Simulation summary

SCAN run on HfMoSe3Te [P3m1], +3% biaxial strain in the (0001) plane finished: density of states within about 0.2 eV of the Fermi level = 0.273 states/eV per atom
DFT-PBEsol run on TiNi [#129], under 7.5 GPa finished: volume = 12.5 Å³ per atom [experiment: TiNi (P21/m) at ambient pressure: volume = 13.64 Å³/atom (diffraction)]
rev-vdW-DF2 run on Si6C5Ge [#156] finished: volume = 12.3 Å³ per atom
Stillinger-Weber (force field) run on CdHgZn2Se4 [#156], (0001) plane strained biaxially by +3%, remaining dimensions unchanged finished: energy relative to the unstrained cell = 20.43 meV/atom, mean in-plane stress, positive in tension = 4.117 GPa
DFT (LDA) run on Zn5S2SeTe2 [#160] finished: mean electron effective mass = 0.10 electron masses
AM05 run on Li2AgIn [#216] finished: density of states within about 0.2 eV of the Fermi level = 0.327 states/eV per atom, mean Fermi velocity = 10.22 10⁵ m/s
DFT-PBEsol run on CuIn2SnO6 [#187] finished: volume = 12.5 Å³ per atom
DFT-PBE run on rhombohedral CsGeCl3 [R3m], -0.75% biaxial strain in the (0001) plane finished: energy relative to the unstrained cell = 0.273 meV/atom, mean in-plane stress, positive in tension = -0.121 GPa
PET-MAD-S 1.6 (machine-learned potential) run on BaPd5 [#191], +6.75% [11-20]/[1-100] shear strain finished: energy relative to the unstrained cell = 10.04 meV/atom, shear stress = 2.533 GPa
DFT (r2SCAN) run on ScYGaN3 [C2/c] (remark: doubtful) finished: mean electron effective mass = 0.38 electron masses
DFT-PBE run on Ni3Cu5 [Cm], +0.75% biaxial strain in the (001) plane (remark: doubtful) finished: density of states within about 0.2 eV of the Fermi level = 0.770 states/eV per atom
DFT (r2SCAN) run on NbVN2 [P3m1] finished: density of states within about 0.2 eV of the Fermi level = 0.476 states/eV per atom, mean Fermi velocity = 2.783 10⁵ m/s
DFT (r2SCAN) run on MnPdNi2 [#160] (remark: not the ground state) finished: density of states within about 0.2 eV of the Fermi level = 0.909 states/eV per atom, mean Fermi velocity = 3.227 10⁵ m/s, spin polarisation near the Fermi level = -67.32 %, largest spin moment on one atom = 3.608 μB
DFT (r2SCAN) run on LaCu2 [P6/mmm] finished: formation energy = -0.20 eV per atom
DFT-PBE run on InGa5P3As3 [Pm] (remark: doubtful: it includes the strain energy of another functional's geometry) finished: formation energy = -0.33 eV per atom
vdW-DF run on MnFePt3Ni3 [Pmm2] finished: density of states within about 0.2 eV of the Fermi level = 0.674 states/eV per atom, spin polarisation near the Fermi level = -28.32 %, largest spin moment on one atom = 3.491 μB
optB88-vdW run on NiPS3, 2D sheet, under an in-plane biaxial strain of +4.5% (remark: doubtful) finished: density of states within about 0.2 eV of the Fermi level = 0.817 states/eV per atom, energy relative to the unstrained cell = 39.86 meV/atom, mean in-plane stress, positive in tension = 4.324 N/m
DFT-PBE run on Fe3Co2Pt [P-3m1] finished: net magnetic moment = 2.10 μB per atom
DFT-PBEsol run on Al2PSb [#156] finished: volume = 24.6 Å³ per atom
DFT-PBE run on Ta2S5 [#65] finished: volume = 24.7 Å³ per atom
rev-vdW-DF2 run on GeBi4Te7 [#164], +6.75% [11-20]/[1-100] shear strain (remark: doubtful: the gap is so narrow that the bands may be crossed or inverted) finished: calculated smallest direct gap = 0.130 eV [experiment: unstrained GeBi4Te7 (P-3m1): band gap = 0.22 eV (0 K, intrinsic conductivity against temperature)]
PW91 run on Fe5Co3Pt2 [#123], -2% (001) biaxial strain finished: net magnetic moment = 1.96 μB per atom
DFT (LDA) run on InAuO [#123] finished: volume = 16.7 Å³ per atom
DFT-PBEsol run on half-Heusler ScNiBi finished: shear modulus (Hill average) = 59.90 GPa, Young's modulus (Hill average) = 150.0 GPa, elastic constant C11 = 188.2 GPa, elastic constant C12 = 57.21 GPa, elastic constant C44 = 56.42 GPa
PET-MAD-S 1.6 (machine-learned potential) run on LaRu3Si2 [#191] finished: volume = 16.7 Å³ per atom [experiment: LaRu3Si2 (P63/m): volume = 16.55 Å³/atom (diffraction)]
PBE+U run on Ruddlesden-Popper K3Ni2F7 finished: volume = 14.7 Å³ per atom
DFT-PBE run on Ga3AlN3P [#156], -0.75% (0001) biaxial strain finished: lattice constant a = 3.336 Å, lattice constant c = 11.21 Å, density = 4.751 g/cm³, mean distance to the nearest neighbour = 1.993 Å, shortest distance from N to its first shell of neighbours = 1.894 Å, longest distance from N to its first shell of neighbours = 2.026 Å
PET-OMAD-S (machine-learned potential) run on MoCoNiSi3 [#160], +1.6% (0001) biaxial strain finished: volume = 13.5 Å³ per atom
rev-vdW-DF2 run on Mn4SeTe3 [Pmm2], +1.8% shear strain between [100] and [001] finished: largest spin moment on one atom = 3.566 μB, energy relative to the unstrained cell = 0.307 meV/atom, shear stress = 0.232 GPa
DFT-PBE run on PbGeSe4 [#65] finished: lowest optical phonon at the zone centre (negative if imaginary) = -85.99 cm⁻¹
HSE06@PBE run on SnCdO2 [P4mm], on the lattice of SnMgO2 finished: calculated smallest direct gap = 1.551 eV
DFT (r2SCAN) run on CdZn3Se2Te2 [Pm], +1.2% biaxial strain in the (001) plane finished: mean electron effective mass = 0.11 electron masses